Relaxed structures from a DFT study of interstitial Ti in CdTe (F-43m)

They can include metastable forms and reference structures, such as a clean host or a free molecule. Learned potentials proposed many of the starting structures, and made any amorphous part.

A periodic cell (Cd27Te27Ti, charge +2, net moment 2 μB), relaxed in HSE06:
55
Lattice="9.7754 0 -9.7754 0 9.7754 -9.7754 9.7754 9.7754 0" pbc="T T T"
Cd 13.024 13.026 -19.541
Te 11.403 11.401 -17.927
Te 17.923 17.918 -17.926
Te 14.67 14.652 -17.828
Cd 9.777 6.543 -16.313
Cd 13.032 9.816 -16.296
Cd 9.804 13.033 -16.298
Te 11.422 8.136 -14.681
Te 8.139 11.413 -14.676
Te 14.657 11.547 -14.652
Ti 14.659 14.632 -14.656
Te 17.824 14.653 -14.67
Te 14.655 17.82 -14.661
Te 11.53 14.65 -14.644
Cd 9.764 9.765 -13.12
Cd 16.302 9.81 -13.026
Cd 19.54 13.024 -13.021
Cd 9.784 16.316 -13.016
Cd 6.664 6.681 -12.9
Cd 12.84 12.871 -12.837
Te 14.644 14.65 -11.532
Te 11.418 4.867 -11.421
Te 14.679 8.134 -11.424
Te 4.879 11.41 -11.419
Te 17.925 11.4 -11.401
Te 8.141 14.662 -11.416
Te 11.402 17.92 -11.403
Te 8.228 8.209 -11.317
Te 11.307 11.28 -11.308
Cd 9.777 0.005 -9.773
Cd 9.776 6.423 -9.775
Cd 3.241 6.539 -9.782
Cd 6.427 9.768 -9.781
Cd 13.123 9.764 -9.763
Cd 16.301 13.034 -9.798
Cd 9.77 13.1 -9.768
Te 11.319 8.204 -8.232
Te 8.224 11.289 -8.23
Te 8.133 4.864 -8.132
Te 4.869 8.132 -8.13
Te 14.673 11.414 -8.139
Te 11.413 14.663 -8.141
Cd 12.901 6.675 -6.667
Cd 6.7 12.898 -6.695
Cd 6.537 0.003 -6.536
Cd 3.267 3.274 -6.509
Cd 6.512 6.518 -6.51
Cd 9.784 9.768 -6.434
Te 4.888 4.884 -4.888
Te 8.131 8.133 -4.873
Te 11.413 11.411 -4.883
Cd 6.512 3.272 -3.267
Cd 3.266 6.519 -3.266
Cd 3.236 0.006 -3.238
Cd 6.54 6.541 -0.003

A periodic cell (Cd27Te27Ti, charge +1, net moment 3 μB), relaxed in HSE06:
55
Lattice="9.7754 0 -9.7754 0 9.7754 -9.7754 9.7754 9.7754 0" pbc="T T T"
Cd 13.047 13.045 -19.525
Te 11.412 11.409 -17.918
Te 14.683 14.667 -17.857
Te 17.928 17.926 -17.929
Cd 13.039 9.809 -16.287
Cd 9.808 13.044 -16.281
Te 11.413 8.129 -14.684
Te 8.141 11.407 -14.677
Te 14.668 11.477 -14.657
Ti 14.673 14.682 -14.651
Te 17.857 14.661 -14.679
Te 14.661 17.87 -14.665
Te 11.476 14.667 -14.644
Cd 9.77 9.766 -13.102
Cd 16.298 9.803 -13.03
Cd 19.527 13.036 -13.043
Cd 9.788 16.306 -13.019
Cd 6.626 6.645 -12.925
Cd 12.906 12.917 -12.9
Te 14.647 14.661 -11.469
Te 11.416 4.857 -11.421
Te 14.68 8.131 -11.417
Te 4.875 11.407 -11.414
Te 17.923 11.404 -11.404
Te 8.143 14.66 -11.412
Te 11.397 17.926 -11.399
Te 8.21 8.187 -11.338
Te 11.342 11.315 -11.347
Cd 9.781 0.022 -9.769
Cd 9.774 6.43 -9.777
Cd 6.444 9.766 -9.78
Cd 13.098 9.765 -9.771
Cd 16.285 13.036 -9.8
Cd 9.773 13.076 -9.776
Cd 6.537 16.305 -9.768
Cd 13.014 16.3 -9.787
Te 11.337 8.182 -8.215
Te 8.2 11.317 -8.209
Te 8.133 4.856 -8.134
Te 4.865 8.127 -8.136
Te 14.669 11.405 -8.143
Te 11.405 14.655 -8.145
Cd 12.929 6.644 -6.626
Cd 6.648 12.919 -6.644
Cd 3.263 3.266 -6.513
Cd 6.516 6.519 -6.516
Cd 9.778 9.766 -6.457
Cd 16.302 9.772 -6.528
Cd 9.765 16.301 -6.536
Te 4.887 4.88 -4.89
Te 8.135 8.13 -4.872
Te 11.407 11.405 -4.884
Cd 6.515 3.265 -3.263
Cd 3.26 6.52 -3.261
Cd 13.021 9.772 -3.251

A periodic cell (Cd27Te27Ti, net moment 4 μB), relaxed in HSE06:
55
Lattice="9.7754 0 -9.7754 0 9.7754 -9.7754 9.7754 9.7754 0" pbc="T T T"
Cd 13.05 13.054 -19.526
Te 11.419 11.42 -17.911
Te 14.691 14.664 -17.854
Te 17.931 17.94 -17.935
Cd 13.04 9.796 -16.29
Cd 9.804 13.051 -16.277
Te 11.408 8.132 -14.68
Te 8.139 11.415 -14.673
Te 14.672 11.454 -14.657
Ti 14.672 14.705 -14.661
Te 17.853 14.663 -14.698
Te 14.66 17.881 -14.665
Te 11.474 14.656 -14.63
Cd 9.769 9.774 -13.095
Cd 19.519 13.046 -13.059
Cd 13.029 6.528 -13.031
Cd 16.302 9.786 -13.024
Cd 9.791 16.296 -13.01
Cd 13.024 19.547 -13.023
Cd 6.631 6.641 -12.927
Cd 12.913 12.887 -12.905
Te 14.635 14.664 -11.475
Te 11.413 4.859 -11.425
Te 14.678 8.123 -11.408
Te 4.877 11.416 -11.414
Te 17.919 11.415 -11.41
Te 8.14 14.652 -11.412
Te 11.39 17.938 -11.393
Te 8.214 8.187 -11.339
Te 11.341 11.301 -11.33
Cd 9.782 0.045 -9.767
Cd 9.771 6.429 -9.779
Cd 6.454 9.771 -9.787
Cd 13.097 9.754 -9.755
Cd 16.269 13.042 -9.808
Cd 9.777 13.075 -9.776
Cd 6.542 16.297 -9.762
Cd 13.012 16.301 -9.79
Te 11.333 8.172 -8.212
Te 8.218 11.302 -8.215
Te 8.128 4.856 -8.138
Te 4.873 8.129 -8.144
Te 14.666 11.41 -8.139
Te 11.408 14.658 -8.142
Cd 12.921 6.632 -6.621
Cd 6.641 12.891 -6.648
Cd 6.525 -0.001 -6.525
Cd 3.265 3.27 -6.51
Cd 6.522 6.525 -6.523
Cd 9.788 9.761 -6.453
Cd 9.763 16.305 -6.541
Te 4.884 4.897 -4.892
Te 8.142 8.122 -4.872
Te 11.411 11.41 -4.883
Cd 6.505 3.273 -3.271

A periodic cell (Cd27Te27Ti), relaxed in HSE06:
55
Lattice="9.7754 0 -9.7754 0 9.7754 -9.7754 9.7754 9.7754 0" pbc="T T T"
Cd 13.085 13.07 -19.534
Te 11.418 11.438 -17.908
Te 17.943 17.911 -17.915
Te 14.682 14.613 -17.812
Cd 12.987 9.761 -16.306
Cd 6.633 9.866 -16.301
Cd 9.813 6.554 -16.248
Cd 9.86 13.061 -16.174
Te 14.898 11.24 -14.882
Te 17.992 14.577 -14.767
Te 14.482 18.051 -14.732
Te 11.411 8.159 -14.625
Te 8.211 11.389 -14.576
Te 11.338 14.761 -14.38
Cd 14.39 13.843 -14.226
Cd 16.219 16.018 -13.103
Cd 6.519 13.033 -13.021
Ti 13.5 16.071 -12.997
Cd 9.801 9.738 -12.851
Cd 16.281 9.795 -12.913
Te 11.578 11.471 -11.657
Te 8.059 7.963 -11.511
Te 11.425 4.873 -11.392
Te 14.634 8.144 -11.352
Te 4.881 11.38 -11.391
Te 17.923 11.459 -11.372
Te 11.414 17.839 -11.441
Te 8.068 14.615 -11.289
Te 14.081 14.247 -11.1
Cd 9.956 12.932 -9.978
Cd 6.503 9.64 -9.872
Cd 9.722 6.486 -9.792
Cd 12.902 9.858 -9.837
Cd 9.767 0.058 -9.742
Cd 6.491 3.311 -9.707
Cd 16.223 6.527 -9.701
Cd 3.144 6.495 -9.556
Te 8.295 11.234 -8.395
Te 11.383 8.091 -8.198
Te 8.173 4.856 -8.068
Te 4.872 8.124 -8.137
Te 14.648 11.336 -8.133
Te 11.283 14.579 -8.084
Cd 6.799 12.863 -6.755
Cd 6.482 6.487 -6.5
Cd 12.9 6.471 -6.499
Cd 9.763 9.688 -6.543
Cd 13.037 13.01 -6.538
Te 4.864 4.843 -4.878
Te 8.044 8.188 -4.892
Te 11.321 11.401 -4.943
Cd 0.028 3.284 -3.261
Cd 3.278 6.525 -3.253
Cd 3.156 0.146 -3.248
Cd 9.493 6.545 -3.202

A periodic cell (Cd27Te27Ti, net moment 2 μB), relaxed in HSE06 with forces of up to 0.11 eV/Å left:
55
Lattice="9.7754 0 -9.7754 0 9.7754 -9.7754 9.7754 9.7754 0" pbc="T T T"
Cd 13.082 13.093 -19.515
Te 11.422 11.422 -17.918
Te 17.934 17.908 -17.908
Te 14.697 14.637 -17.817
Cd 12.978 9.78 -16.262
Cd 9.822 6.569 -16.249
Cd 9.774 12.992 -16.242
Te 14.878 11.253 -14.839
Te 18.038 14.535 -14.8
Te 14.558 18.064 -14.68
Te 11.401 8.159 -14.605
Te 8.192 11.364 -14.568
Te 11.35 14.689 -14.536
Cd 14.381 13.853 -14.124
Cd 16.152 15.939 -13.271
Cd 6.522 13.043 -13.021
Ti 13.273 16.11 -12.965
Cd 16.299 9.766 -12.937
Cd 9.764 9.703 -12.821
Te 11.556 11.465 -11.671
Te 7.968 7.889 -11.571
Te 11.424 4.879 -11.39
Te 14.643 8.142 -11.358
Te 4.89 11.41 -11.365
Te 17.925 11.447 -11.386
Te 11.433 17.861 -11.398
Te 8.11 14.626 -11.323
Te 14.24 14.407 -10.996
Cd 9.945 12.917 -9.972
Cd 6.505 9.62 -9.894
Cd 12.898 9.862 -9.861
Cd 9.702 6.508 -9.828
Cd 9.736 0.061 -9.73
Cd 6.532 3.27 -9.673
Cd 16.246 6.518 -9.727
Cd 3.166 6.513 -9.454
Te 8.265 11.233 -8.398
Te 11.377 8.103 -8.225
Te 8.172 4.88 -8.075
Te 4.889 8.177 -8.078
Te 14.632 11.336 -8.143
Te 11.26 14.569 -8.069
Cd 6.756 12.857 -6.744
Cd 9.757 9.704 -6.565
Cd 6.61 0.102 -6.543
Cd 6.486 6.498 -6.478
Cd 12.955 6.54 -6.511
Cd 13.029 13.013 -6.537
Te 4.861 4.843 -4.878
Te 8.102 8.161 -4.88
Te 11.335 11.382 -4.942
Cd 0.053 3.265 -3.252
Cd 3.281 6.527 -3.251
Cd 3.2 0.162 -3.243
Cd 9.603 6.517 -3.224

A periodic cell (Cd27Te27Ti, charge -2), relaxed in HSE06:
55
Lattice="9.7754 0 -9.7754 0 9.7754 -9.7754 9.7754 9.7754 0" pbc="T T T"
Te 15.03 14.265 -18.271
Te 17.894 18.004 -17.858
Te 11.35 11.552 -17.792
Cd 9.836 6.644 -16.287
Cd 13.05 9.913 -16.213
Cd 13.931 15.049 -15.918
Te 18.275 14.315 -14.991
Te 11.054 15.469 -14.805
Te 14.481 18.123 -14.809
Te 14.79 11.477 -14.732
Te 11.452 8.198 -14.629
Te 8.227 11.493 -14.619
Cd 16.008 15.331 -13.887
Ti 13.444 15.976 -13.478
Cd 13.147 13.318 -13.136
Cd 16.253 9.88 -13.005
Cd 6.457 12.984 -13.004
Cd 12.978 19.507 -12.977
Cd 9.74 9.746 -12.886
Te 8.046 7.878 -11.73
Te 11.529 11.455 -11.53
Te 11.393 4.899 -11.375
Te 14.644 8.192 -11.409
Te 4.877 11.284 -11.391
Te 17.81 11.553 -11.33
Te 8.048 14.565 -11.274
Te 11.27 17.972 -11.287
Te 14.76 15.457 -11.07
Cd 6.556 9.466 -10
Cd 6.327 3.56 -9.816
Cd 16.298 6.652 -9.773
Cd 9.741 6.797 -9.785
Cd 9.829 12.896 -9.825
Cd 9.701 0.2 -9.683
Cd 12.877 9.751 -9.722
Cd 3.024 6.64 -9.429
Te 8.38 10.948 -8.374
Te 8.121 5.018 -8.155
Te 14.628 11.477 -8.219
Te 11.674 7.868 -8.089
Te 4.849 8.272 -8.054
Te 11.298 14.559 -8.057
Cd 6.846 12.624 -6.79
Cd 6.512 0.211 -6.481
Cd 6.497 6.598 -6.496
Cd 10.013 9.463 -6.55
Cd 9.797 3.571 -6.361
Cd 13.016 12.971 -6.45
Te 4.885 4.866 -4.881
Te 8.06 8.26 -4.851
Te 11.377 11.299 -4.871
Cd 0.087 3.185 -3.179
Cd 3.271 6.493 -3.238
Cd 9.427 6.606 -3.037
Cd 3.195 3.171 -0.079

A periodic cell (Cd27Te27Ti, charge -1, net moment 1 μB), relaxed in HSE06:
55
Lattice="9.7754 0 -9.7754 0 9.7754 -9.7754 9.7754 9.7754 0" pbc="T T T"
Te 14.821 14.594 -17.971
Te 11.402 11.501 -17.91
Te 17.941 17.97 -17.927
Cd 9.805 6.594 -16.261
Cd 12.964 9.815 -16.307
Cd 9.796 13.134 -16.186
Cd 13.219 15.975 -16.058
Te 14.943 11.25 -14.934
Te 17.97 14.606 -14.807
Te 11.4 8.193 -14.626
Te 8.182 11.377 -14.605
Te 14.585 18.195 -14.632
Cd 14.42 13.871 -14.378
Te 11.136 14.404 -14.067
Ti 13.216 15.984 -13.201
Cd 16.058 16.013 -13.201
Cd 9.791 3.335 -13.071
Cd 16.313 9.815 -12.952
Cd 6.538 13.026 -13.022
Cd 9.721 9.732 -12.831
Te 11.553 11.357 -11.554
Te 8.01 7.889 -11.518
Te 11.417 4.912 -11.407
Te 14.634 8.194 -11.384
Te 4.913 11.401 -11.351
Te 17.92 11.5 -11.397
Te 11.411 17.883 -11.415
Te 8.073 14.61 -11.278
Te 14.034 14.343 -11.133
Cd 9.965 12.942 -9.965
Cd 6.538 9.63 -9.87
Cd 9.765 0.103 -9.755
Cd 13.08 3.323 -9.786
Cd 16.276 6.601 -9.786
Cd 16.192 13.137 -9.798
Cd 9.753 6.556 -9.743
Cd 12.829 9.732 -9.713
Cd 3.17 6.53 -9.535
Te 8.373 11.168 -8.377
Te 14.612 11.371 -8.186
Te 8.118 4.864 -8.118
Te 4.879 8.165 -8.102
Te 11.279 14.61 -8.079
Te 11.521 7.884 -8.001
Cd 6.85 12.864 -6.832
Cd 6.563 0.126 -6.557
Cd 6.485 6.494 -6.489
Cd 9.867 9.624 -6.539
Cd 13.024 13.02 -6.549
Te 4.865 4.842 -4.874
Te 8.089 8.168 -4.883
Te 11.334 11.414 -4.926
Cd 3.288 6.549 -3.27
Cd 3.187 0.184 -3.21
Cd 9.518 6.545 -3.162

A periodic cell (Cd27Te27Ti, charge +4), relaxed in DD-RSH-CAM:
55
Lattice="9.7754 0 -9.7754 0 9.7754 -9.7754 9.7754 9.7754 0" pbc="T T T"
Te 14.677 14.62 -17.953
Te 11.471 11.379 -17.921
Te 17.909 17.831 -17.936
Te 11.409 8.1 -14.657
Te 14.678 11.368 -14.716
Te 17.929 14.617 -14.706
Te 8.148 11.379 -14.59
Te 11.498 14.763 -14.569
Te 14.547 17.8 -14.566
Cd 6.775 6.528 -13.041
Cd 9.816 9.707 -13.041
Cd 13.02 12.769 -13.047
Ti 13.022 16.275 -13.047
Te 17.894 11.381 -11.503
Te 14.542 14.754 -11.527
Te 11.502 17.8 -11.522
Te 11.402 4.862 -11.426
Te 14.634 8.104 -11.437
Te 8.165 8.168 -11.357
Te 4.927 11.408 -11.363
Te 11.355 11.366 -11.385
Te 8.118 14.619 -11.386
Cd 9.813 6.488 -9.827
Cd 13.022 9.715 -9.845
Cd 9.76 13.026 -9.778
Cd 6.543 9.796 -9.747
Cd 9.555 0.205 -9.585
Cd 6.694 3.061 -9.604
Cd 3.253 6.528 -9.52
Te 8.141 4.932 -8.152
Te 11.341 8.176 -8.191
Te 8.139 11.426 -8.153
Te 14.573 11.38 -8.175
Te 4.933 8.169 -8.124
Te 11.368 14.616 -8.138
Cd 13.024 6.537 -6.795
Cd 6.713 0.205 -6.734
Cd 9.594 3.063 -6.695
Cd 9.741 9.801 -6.555
Cd 3.25 3.286 -6.493
Cd 0.032 6.507 -6.488
Cd 6.466 6.488 -6.479
Cd 3.245 9.707 -6.478
Cd 6.51 13.027 -6.536
Te 8.104 8.176 -4.955
Te 4.871 4.861 -4.888
Te 11.357 11.408 -4.941
Cd 3.255 0.265 -3.263
Cd 0.027 3.286 -3.276
Cd 6.473 3.286 -3.26
Cd 3.248 6.48 -3.269
Cd 9.495 6.538 -3.268
Cd 6.446 9.716 -3.277
Cd 6.462 6.508 -0.054
Cd 3.249 3.286 -0.045

A periodic cell (Cd27Te27Ti, charge +3, net moment 1 μB), relaxed in DD-RSH-CAM:
55
Lattice="9.7754 0 -9.7754 0 9.7754 -9.7754 9.7754 9.7754 0" pbc="T T T"
Te 14.672 14.618 -17.957
Te 11.451 11.388 -17.915
Te 17.908 17.842 -17.935
Te 11.404 8.104 -14.662
Te 14.673 11.364 -14.708
Te 17.926 14.617 -14.699
Te 8.152 11.387 -14.612
Te 11.453 14.703 -14.619
Te 14.608 17.85 -14.624
Cd 6.726 6.517 -13.039
Cd 9.802 9.719 -13.044
Cd 13.021 12.816 -13.045
Ti 13.024 16.309 -13.042
Te 17.89 11.39 -11.481
Te 14.592 14.697 -11.475
Te 11.44 17.851 -11.464
Te 11.399 4.862 -11.424
Te 14.639 8.11 -11.432
Te 8.16 8.159 -11.369
Te 4.915 11.401 -11.375
Te 11.361 11.364 -11.392
Te 8.118 14.619 -11.392
Cd 9.8 6.489 -9.816
Cd 13.023 9.728 -9.832
Cd 6.535 9.79 -9.754
Cd 9.764 13.023 -9.78
Cd 6.616 3.15 -9.682
Cd 9.592 0.168 -9.621
Cd 3.255 6.518 -9.567
Te 8.142 4.915 -8.151
Te 11.354 8.164 -8.187
Te 8.139 11.414 -8.152
Te 14.593 11.391 -8.181
Te 4.922 8.16 -8.127
Te 11.373 14.617 -8.136
Cd 6.675 0.169 -6.698
Cd 13.023 6.522 -6.746
Cd 9.673 3.151 -6.615
Cd 3.251 3.273 -6.498
Cd 0.023 6.502 -6.495
Cd 6.479 6.49 -6.492
Cd 3.245 9.72 -6.49
Cd 9.748 9.789 -6.549
Cd 6.506 13.024 -6.534
Te 4.873 4.862 -4.891
Te 8.111 8.164 -4.94
Te 11.364 11.402 -4.933
Cd 3.253 0.205 -3.266
Cd 0.02 3.273 -3.274
Cd 6.479 3.272 -3.265
Cd 3.249 6.486 -3.269
Cd 9.547 6.521 -3.27
Cd 6.462 9.729 -3.274
Cd 3.246 3.271 -0.04
Cd 6.47 6.505 -0.047

A periodic cell (Cd27Te27Ti, charge +2, net moment 2 μB), relaxed in DD-RSH-CAM:
55
Lattice="9.7754 0 -9.7754 0 9.7754 -9.7754 9.7754 9.7754 0" pbc="T T T"
Cd 13.027 13.028 -19.539
Te 11.404 11.402 -17.927
Te 17.921 17.917 -17.924
Te 14.669 14.654 -17.82
Cd 9.775 6.541 -16.31
Cd 13.033 9.815 -16.295
Cd 9.804 13.034 -16.297
Te 11.424 8.135 -14.683
Te 8.137 11.415 -14.678
Te 14.659 11.543 -14.654
Ti 14.658 14.633 -14.656
Te 17.817 14.656 -14.668
Te 14.655 17.813 -14.661
Te 11.532 14.654 -14.647
Cd 9.765 9.765 -13.124
Cd 16.301 9.809 -13.028
Cd 19.537 13.027 -13.023
Cd 9.785 16.314 -13.018
Cd 6.677 6.695 -12.886
Cd 12.834 12.861 -12.831
Te 14.647 14.654 -11.534
Te 11.42 4.865 -11.423
Te 14.681 8.133 -11.425
Te 4.877 11.412 -11.42
Te 17.924 11.401 -11.402
Te 8.14 14.664 -11.417
Te 11.404 17.919 -11.404
Te 8.242 8.223 -11.302
Te 11.298 11.27 -11.298
Cd 9.776 0.004 -9.773
Cd 9.776 6.417 -9.775
Cd 3.244 6.538 -9.783
Cd 6.422 9.768 -9.781
Cd 13.127 9.764 -9.764
Cd 16.299 13.035 -9.799
Cd 9.771 13.102 -9.769
Te 11.305 8.218 -8.246
Te 8.236 11.277 -8.242
Te 8.131 4.862 -8.13
Te 4.867 8.131 -8.128
Te 14.675 11.416 -8.137
Te 11.414 14.665 -8.14
Cd 12.887 6.689 -6.68
Cd 6.709 12.884 -6.704
Cd 6.533 0.001 -6.533
Cd 3.268 3.274 -6.508
Cd 6.511 6.517 -6.51
Cd 9.783 9.768 -6.429
Te 4.888 4.885 -4.888
Te 8.129 8.132 -4.871
Te 11.415 11.413 -4.88
Cd 6.511 3.272 -3.268
Cd 3.266 6.518 -3.267
Cd 3.24 0.003 -3.242
Cd 6.537 6.538 -0.001

A periodic cell (Cd27Te27Ti, charge +1, net moment 3 μB), relaxed in DD-RSH-CAM:
55
Lattice="9.7754 0 -9.7754 0 9.7754 -9.7754 9.7754 9.7754 0" pbc="T T T"
Cd 13.048 13.047 -19.523
Cd 16.309 16.302 -19.541
Te 11.413 11.41 -17.917
Te 17.927 17.925 -17.929
Te 14.681 14.667 -17.849
Cd 13.042 9.81 -16.284
Cd 9.81 13.046 -16.279
Cd 19.538 16.298 -16.308
Cd 16.3 19.545 -16.302
Te 11.415 8.128 -14.687
Te 8.14 11.409 -14.679
Te 14.667 11.485 -14.658
Ti 14.673 14.682 -14.651
Te 17.85 14.662 -14.677
Te 14.662 17.863 -14.665
Te 11.483 14.667 -14.646
Cd 9.77 9.765 -13.105
Cd 16.296 9.806 -13.032
Cd 19.525 13.038 -13.045
Cd 9.79 16.303 -13.022
Cd 6.633 6.651 -12.919
Cd 12.9 12.911 -12.894
Te 14.649 14.662 -11.476
Te 11.417 4.855 -11.422
Te 14.682 8.13 -11.418
Te 4.873 11.409 -11.415
Te 17.922 11.405 -11.405
Te 8.142 14.662 -11.413
Te 11.398 17.926 -11.399
Te 8.219 8.196 -11.329
Te 11.335 11.307 -11.339
Cd 9.781 0.023 -9.769
Cd 9.774 6.426 -9.777
Cd 6.441 9.765 -9.78
Cd 13.101 9.765 -9.771
Cd 16.283 13.038 -9.801
Cd 9.773 13.078 -9.776
Cd 13.017 16.298 -9.79
Te 11.328 8.191 -8.224
Te 8.207 11.309 -8.217
Te 8.132 4.854 -8.132
Te 4.863 8.127 -8.135
Te 14.671 11.407 -8.142
Te 11.406 14.657 -8.144
Cd 12.922 6.651 -6.633
Cd 6.654 12.913 -6.65
Cd 3.263 3.266 -6.513
Cd 6.516 6.519 -6.516
Cd 9.779 9.766 -6.454
Te 4.887 4.881 -4.89
Te 8.134 8.13 -4.87
Te 11.408 11.407 -4.882
Cd 6.515 3.264 -3.264
Cd 3.26 6.52 -3.261
Cd 13.023 9.77 -3.253

A periodic cell (Cd27Te27Ti, net moment 2 μB), relaxed in DD-RSH-CAM:
55
Lattice="9.7754 0 -9.7754 0 9.7754 -9.7754 9.7754 9.7754 0" pbc="T T T"
Cd 13.052 13.057 -19.524
Te 11.42 11.422 -17.91
Te 17.93 17.94 -17.935
Te 14.688 14.664 -17.848
Cd 13.043 9.797 -16.287
Cd 9.805 13.053 -16.275
Cd 19.536 16.303 -16.313
Cd 16.298 19.547 -16.298
Te 11.409 8.132 -14.682
Te 8.137 11.416 -14.675
Te 14.672 11.461 -14.658
Ti 14.671 14.702 -14.661
Te 17.847 14.663 -14.695
Te 14.66 17.874 -14.665
Te 11.48 14.656 -14.633
Cd 9.769 9.774 -13.098
Cd 19.517 13.048 -13.061
Cd 13.029 6.528 -13.031
Cd 16.3 9.788 -13.027
Cd 9.794 16.293 -13.013
Cd 13.026 19.545 -13.025
Cd 6.638 6.647 -12.92
Cd 12.906 12.881 -12.898
Te 14.638 14.664 -11.481
Te 11.415 4.857 -11.427
Te 14.68 8.123 -11.409
Te 4.875 11.417 -11.415
Te 17.918 11.417 -11.411
Te 8.139 14.654 -11.413
Te 11.391 17.938 -11.393
Te 8.223 8.196 -11.33
Te 11.333 11.293 -11.321
Cd 9.782 0.046 -9.767
Cd 9.771 6.424 -9.78
Cd 6.451 9.771 -9.787
Cd 13.1 9.753 -9.755
Cd 16.267 13.044 -9.81
Cd 9.777 13.078 -9.776
Cd 6.539 16.294 -9.76
Cd 13.015 16.299 -9.792
Te 11.324 8.18 -8.221
Te 8.227 11.294 -8.224
Te 8.126 4.853 -8.137
Te 4.871 8.128 -8.143
Te 14.669 11.412 -8.138
Te 11.41 14.66 -8.141
Cd 6.648 12.884 -6.655
Cd 12.914 6.638 -6.628
Cd 3.265 3.27 -6.509
Cd 6.522 6.524 -6.523
Cd 9.788 9.76 -6.449
Te 4.884 4.899 -4.892
Te 8.141 8.121 -4.87
Te 11.412 11.411 -4.881
Cd 6.504 3.273 -3.272

A periodic cell (Cd27Te27Ti), relaxed in DD-RSH-CAM with forces of up to 0.13 eV/Å left:
55
Lattice="9.7754 0 -9.7754 0 9.7754 -9.7754 9.7754 9.7754 0" pbc="T T T"
Cd 13.082 13.081 -19.527
Te 11.413 11.438 -17.917
Te 17.96 17.916 -17.913
Te 14.687 14.611 -17.791
Cd 12.991 9.765 -16.315
Cd 6.639 9.865 -16.299
Cd 9.821 6.555 -16.239
Cd 9.866 13.062 -16.169
Te 14.892 11.252 -14.89
Te 17.989 14.578 -14.77
Te 14.489 18.063 -14.71
Te 11.418 8.165 -14.623
Te 8.213 11.388 -14.569
Te 11.331 14.737 -14.36
Cd 14.417 13.879 -14.272
Cd 16.197 16.016 -13.115
Cd 6.519 13.031 -13.015
Ti 13.462 16.09 -12.983
Cd 9.794 9.727 -12.851
Cd 16.268 9.81 -12.915
Te 11.587 11.463 -11.675
Te 8.043 7.941 -11.519
Te 11.428 17.816 -11.465
Te 11.43 4.888 -11.391
Te 4.881 11.39 -11.378
Te 17.932 11.461 -11.379
Te 14.631 8.153 -11.343
Te 8.053 14.618 -11.27
Te 14.069 14.25 -11.1
Cd 9.975 12.942 -9.997
Cd 6.512 9.645 -9.875
Cd 9.78 0.045 -9.764
Cd 9.713 6.479 -9.785
Cd 12.877 9.848 -9.828
Cd 6.48 3.306 -9.724
Cd 16.216 6.545 -9.682
Cd 3.143 6.491 -9.534
Te 8.319 11.23 -8.411
Te 11.385 8.07 -8.186
Te 8.168 4.84 -8.071
Te 4.88 8.131 -8.137
Te 14.652 11.321 -8.144
Te 11.277 14.572 -8.071
Cd 6.821 12.847 -6.766
Cd 6.482 6.478 -6.505
Cd 12.908 6.462 -6.466
Cd 9.764 9.682 -6.542
Cd 13.051 13 -6.545
Te 11.316 11.41 -4.95
Te 4.864 4.841 -4.874
Te 8.029 8.194 -4.894
Cd 3.157 0.168 -3.251
Cd 0.033 3.295 -3.261
Cd 3.287 6.533 -3.252
Cd 9.465 6.533 -3.209

A periodic cell (Cd27Te27Ti, net moment 2 μB), relaxed in DD-RSH-CAM with forces of up to 0.11 eV/Å left:
55
Lattice="9.7754 0 -9.7754 0 9.7754 -9.7754 9.7754 9.7754 0" pbc="T T T"
Cd 13.084 13.113 -19.489
Cd 16.266 16.278 -19.508
Te 11.413 11.428 -17.914
Te 17.92 17.914 -17.897
Te 14.719 14.639 -17.798
Cd 9.817 6.572 -16.249
Cd 12.953 9.792 -16.237
Cd 9.747 12.973 -16.242
Te 14.884 11.232 -14.828
Te 18.05 14.512 -14.818
Te 14.54 18.072 -14.665
Te 11.389 8.156 -14.588
Te 8.183 11.349 -14.564
Te 11.367 14.695 -14.595
Cd 14.323 13.821 -14.101
Cd 16.124 15.891 -13.334
Cd 6.529 13.046 -13.023
Cd 16.319 9.743 -12.933
Ti 13.226 16.143 -12.93
Cd 9.753 9.698 -12.793
Te 11.574 11.493 -11.724
Te 7.939 7.863 -11.608
Te 11.427 4.879 -11.384
Te 14.653 8.131 -11.353
Te 17.922 11.456 -11.386
Te 11.438 17.877 -11.355
Te 4.902 11.43 -11.344
Te 8.132 14.627 -11.335
Te 14.282 14.452 -10.978
Cd 9.961 12.906 -9.987
Cd 9.682 6.515 -9.851
Cd 6.502 9.591 -9.914
Cd 12.901 9.884 -9.901
Cd 9.711 0.071 -9.715
Cd 6.54 3.27 -9.658
Cd 3.187 6.514 -9.394
Te 8.267 11.221 -8.427
Te 11.373 8.124 -8.27
Te 14.626 11.335 -8.154
Te 8.176 4.892 -8.07
Te 11.252 14.56 -8.071
Te 4.9 8.201 -8.049
Cd 6.76 12.824 -6.742
Cd 12.962 6.576 -6.556
Cd 9.759 9.704 -6.583
Cd 6.577 0.095 -6.529
Cd 6.493 6.504 -6.465
Cd 13.026 13.009 -6.542
Te 4.864 4.838 -4.882
Te 8.132 8.154 -4.873
Te 11.338 11.369 -4.946
Cd 0.064 3.263 -3.253
Cd 3.287 6.52 -3.25
Cd 3.197 0.192 -3.208
Cd 9.648 6.513 -3.223
